| Crystal | Symmetry | System | expt. | Functional | Computed smallest direct gap [eV] |
|---|---|---|---|---|---|
| MgSiO3 | C2/m | - | MgSiO3 (enstatite, Pbca): band gap = 8.8 eV (300 K, normal-incidence specular reflectance) | HSE | 6.892 |
| ScAcTeO6 | P312 | uniaxial [0001] strain of -2% | - | GGA-PBEsol | 2.870 |
| Au2GeSiS4 | Fmm2 | keeping the Ag2GeSiS4 lattice | - | HISS+SOC | 2.247 |
| cubic Na3Sb | Fm-3m | +0.75% biaxial strain parallel to (001) | unstrained Na3Sb (α, P63/mmc): band gap = 1.1 eV | N12-SX | 0.894 |
| Ge3N2O3 | Cmcm | keeping the Ti3N2O3 lattice | - | HSE | 2.634 |
| Li2RbKS2 | P4mm | - | - | DD-RSH-CAM | 4.949 |
| HfSrO3 | C2/m | - | HfSrO3 (Pnma): band gap = 6.1 eV (film, spectroscopic ellipsometry) | HISS | 6.110 |
| AlScO3 | R-3 | - | - | GGA-PBEsol | 4.592 |
| PbMgF6 | Fm-3m | - | - | LDA | 3.072 |
| AlGa2InAs4 | Pmm2 | - | - | HSE | 1.258 |
| Mg3SSeTe | Imm2 | - | - | LAK | 2.983 |
| VNICl3 | P-1 | - | - | HSE06+D3(BJ) | 2.414 |
| hexagonal GaN | - | - | band gap = 3.39 eV (2H, 300 K) | EV93 | 2.220 |
| KC | Immm | - | - | GGA-PBEsol | 3.220 |
| chalcopyrite AgGaSe2 | I-42d | - | band gap = 1.8 eV (chalcopyrite, 298 K) | PBE0 | 2.023 |
| Cd4SeTe3 | Amm2 | - | - | optB88-vdW | 0.291 |